PBEsol predicts that NaPt2Se3 [R-3m] has an elastic Debye temperature of 156.3 K.
PBEsol gives gamma-MoC [P6̄m2] a volume of 10.2 Å³ per atom.
PBEsol+SOC gives NH4At [Imm2] a calculated smallest direct gap of 2.098 eV.
PET-OMat-S (machine-learned potential) gives FeCr₂S₄ [C2/m] (pressurized to 6 GPa) a volume of 13.6 Å³ per atom. As measured, FeCr2S4 (Fd-3m) at ambient pressure has a volume of 17.85 Å³/atom (diffraction).
r2SCAN gives Mg₂HfGeSe₆ [R3] a density of 5.467 g/cm³, a mean distance to the nearest neighbour of 2.610 Å, a lattice constant a of 6.683 Å, a lattice constant c of 18.22 Å and a mean distance from the Hf site to its 6 nearest neighbours of 2.656 Å.
PBEsol predicts that RbIrS₂ [P3̄m1] has a hole mass (harmonic mean over directions) of 0.891 m_e, a shear modulus (Hill average) of 41.31 GPa, a Young's modulus (Hill average) of 105.2 GPa, an elastic constant C11 of 160.0 GPa and an elastic constant C12 of 56.70 GPa.
r2SCAN predicts that Na2CdTiO4 [I-4] has a hole mass (harmonic mean over directions) of 2.892 m_e.
PET-MAD-S 1.6 (machine-learned potential) predicts that Sc₄Se₃STe₂ [C2] has a shear modulus (Hill average) of 29.64 GPa, a Young's modulus (Hill average) of 73.12 GPa, a Poisson's ratio (Hill average) of 0.234, a longitudinal speed of sound in a polycrystal of 4.409 km/s, a transverse speed of sound in a polycrystal of 2.599 km/s and an elastic Debye temperature of 287.1 K.